Formula; Space group; Case; experiment; Method; Result
Sn2Mg2Se3Te; Cm; (100)-plane biaxial strain: -3%; -; HSE; theoretical energy band gap 0.54 eV
stannous chloride (SnCl2); C2/m; -; SnCl2 (Pnma): volume = 26.49 Å³/atom (diffraction); r2SCAN+rVV10; V/N 27.0 Å3/atom
NbTaAsP; Pmm2; (001)-plane biaxial strain: -2%; -; DFT-LDA; density of states within about 0.2 eV of the Fermi energy 0.141 states/eV per atom
InCaN; P4/nmm; -; -; GGA-PBEsol; lowest zone-centre optic mode frequency (negative when imaginary) 104.6 1/cm
CsRbCu4V2S8; Pm; -; -; optB88-vdW; reciprocal of the direction-averaged inverse hole effective mass 1.425 m0
NbSrNO2; Ima2; -; NbSrNO2 (alloy, I4/mcm): band gap = 1.9 eV (optical absorption edge); DFT-LDA; theoretical energy band gap 0.55 eV
cubic cesium tantalate; -; -; -; GGA-PBEsol; theoretical minimum direct band gap 1.782 eV
WSnS3Se; P3m1; -; -; LAK; theoretical energy band gap 0.00 eV